Simulation summary

At the PET-OMAD-S (machine-learned potential) level, Ga5P2As2Sb in Imm2 shows an elastic Debye temperature θ_D of 318.7 K.
At the DFT-r2SCAN level, Mg2AsH in R-3m shows an average electron effective mass of 0.39 m₀.
According to DFT-PBEsol, tetragonal Cu4Ti3 in I4/mmm (biaxial ε_∥ = +1%, (001) plane) has a volume per atom of 13.6 Å³ per atom. When unstrained Cu4Ti3 (I4/mmm) is measured, the volume is 13.86 Å³/atom (diffraction).
At the LDA (VWN) level, SrBaBr2 in R-3m shows a theoretical energy gap of 0.00 eV.
According to DFT-PBEsol, rhombohedral ZnCd3Se4 in R3m (at 3 GPa) has a volume per atom of 25.3 Å³ per atom.
According to DFT-PBEsol, tetragonal MoGeSi in I4mm has a wavenumber of the lowest-lying optical phonon at the Brillouin zone centre (negative if imaginary) of 201.1 cm^-1, a phonon contribution to the basal-plane electrical resistivity at 300 K of 22.54 micro-ohm cm, a ρ_ph(300 K) along c of 15.19 micro-ohm cm, a λ_e-ph of 0.100 and a 300 K electron mean free path of 28.87 nm.
According to HSE06+D3(BJ), rhombohedral Sb2Se2Te in R3m ([0001] axis strained uniaxially by -2%) has a theoretical lowest direct bandgap of 0.364 eV, an energy difference ΔE with respect to the unstrained lattice of 1.579 meV per atom and a σ_uniaxial (tensile > 0) of -0.962 GPa.
According to DFT-HSE06, monoclinic BiLuSr2O6 in C2/m has a theoretical energy gap of 3.57 eV.